Computed values

trigonal In₄N₃As(11-20) slab in P3m1, t_film = 3.7 Å | HISS | theoretical lowest direct band-gap energy E_dir 2.695 eV
CuIrS2 in P21/m | HSE06 | theoretical lowest direct band-gap energy E_dir 2.108 eV
monoclinic YSeO₃F(010) slab in P2₁/m, t_film = 7.0 Å | HSE06 | theoretical lowest direct band-gap energy E_dir 5.845 eV
monoclinic GaBNP in C2/m, 2D sheet, 1 ML | HSE06+D3 | theoretical lowest direct band-gap energy E_dir 3.187 eV
orthorhombic silver thioarsenate (Ag₃AsS₄) in Pmn2₁, (100)-oriented surface, t_film = 7.7 Å | r2SCAN+D3(BJ)-ATM | theoretical lowest direct band-gap energy E_dir 1.877 eV
cubic IrAsTe(001) slab in P2₁3, t_film = 12.3 Å | r2SCAN+rVV10 | theoretical lowest direct band-gap energy E_dir 0.559 eV
orthorhombic ordered PbS₀.₇₅Se₀.₂₅(001) slab in Pmmn, t_film = 16.8 Å | HSE06 | theoretical lowest direct band-gap energy E_dir 1.479 eV
cubic lithia (Li₂O) in Fm-3m, (110)-oriented surface, t_film = 11.3 Å | GW (G0W0@PBE) (remark: doubtful) | theoretical lowest direct band-gap energy E_dir 5.837 eV
Sc2STe2 in Cm | HSE06 | theoretical lowest direct band-gap energy E_dir 0.717 eV
LiCdI3 in C2/m | HSE06+D3 | theoretical lowest direct band-gap energy E_dir 3.626 eV
orthorhombic PbKF₂Br(100) slab in Cmcm, t_film = 11.9 Å | HSE06 | theoretical lowest direct band-gap energy E_dir 5.021 eV
monoclinic ZnCd₂S₂Te(010) slab in Cm, t_film = 8.3 Å | r2SCAN+SOC | theoretical lowest direct band-gap energy E_dir 2.099 eV
trigonal lead diiodide (PbI₂) in P3m1, 2D sheet, 2-layer slab | r²SCAN | theoretical lowest direct band-gap energy E_dir 2.900 eV [measured: PbI2 (R-3m): band gap 2.8 eV (film, 2 layers, scanning tunnelling spectroscopy)]
InGa4N2As3 in R3m, (11-20) surface, 7.4 Å film | HSE06 | theoretical lowest direct band-gap energy E_dir 1.671 eV
monoclinic LaSeO₃F(001) slab in P2₁/m, t_film = 13.4 Å | HISS | theoretical lowest direct band-gap energy E_dir 6.270 eV
tetragonal AlAgMg₂S₄ in I-42m | HSE06 | theoretical lowest direct band-gap energy E_dir 3.733 eV | hole effective mass (harmonic mean over directions) 1.648 m₀
trigonal Na₂KCsTe₂(10-10) slab in P-3m1, t_film = 4.6 Å | HSE12 | theoretical lowest direct band-gap energy E_dir 1.794 eV
trigonal AgLaCs₂I₆ in P-3m1 | PBEsol+D3 | theoretical lowest direct band-gap energy E_dir 2.429 eV
orthorhombic Bi₂Se₂Te(100) slab in Immm, t_film = 10.6 Å | HSE12s | theoretical lowest direct band-gap energy E_dir 0.765 eV [measured: bulk Bi2Se2Te (alloy, R-3m): band gap 0.25 eV (ARPES at 10-80 K)]
orthorhombic InSnAuSe₃ in Cmcm | GW (G0W0@PBE) | theoretical lowest direct band-gap energy E_dir 0.842 eV
trigonal SnGaBaH in P3m1 | HSE06 | theoretical lowest direct band-gap energy E_dir 0.856 eV
orthorhombic HfGeSi₂O₈(100) slab in Cmm2, t_film = 9.2 Å | PBEsol | theoretical lowest direct band-gap energy E_dir 1.102 eV
ZnTa2O6 in Imm2, (100) surface, 8.4 Å film | PBEsol | theoretical lowest direct band-gap energy E_dir 3.280 eV [measured: bulk ZnTa2O6 (Pbcn): band gap 4.36 eV]
Mg2ZnTe3 in Cc, (010) surface, 6.7 Å film | HSEsol | theoretical lowest direct band-gap energy E_dir 2.821 eV
monoclinic Ag₂BaSiSe₂Te₂(100) slab in C2, t_film = 14.7 Å | TASK (remark: doubtful: the cells may differ in a second way, such as a distortion that only some of them made, so their differences needn't come from the stated change) | theoretical lowest direct band-gap energy E_dir 2.128 eV
orthorhombic ordered CdS₀.₂Te₀.₈(100) slab in Imm2, t_film = 9.0 Å | r²SCAN | theoretical lowest direct band-gap energy E_dir 1.891 eV
monoclinic ordered Ga₀.₆Al₀.₄P(100) slab in C2, t_film = 17.2 Å | HLE16 | theoretical lowest direct band-gap energy E_dir 2.092 eV
triclinic VHgO₃ in P-1, 2D sheet, 2-layer slab | r2SCAN+rVV10 | theoretical lowest direct band-gap energy E_dir 2.370 eV
Cs2PaF7 in C2/c, (001) surface, 13.9 Å film | HISS | theoretical lowest direct band-gap energy E_dir 7.413 eV
orthorhombic ordered Ga₀.₅In₀.₅As(110) slab in Pmc2₁, t_film = 7.2 Å | HSE06 | theoretical lowest direct band-gap energy E_dir 1.637 eV [measured: Ga0.5In0.5As (alloy, F-43m): band gap 0.72 eV (polycrystal, 300 K, direct, n = 5e16 to 2.5e18 cm-3, photoconductivity)]
SrHN in Pnma | SG4 | theoretical lowest direct band-gap energy E_dir 1.896 eV
orthorhombic AuKSe(010) slab in Cmcm, t_film = 8.1 Å | HSE06 | theoretical lowest direct band-gap energy E_dir 2.916 eV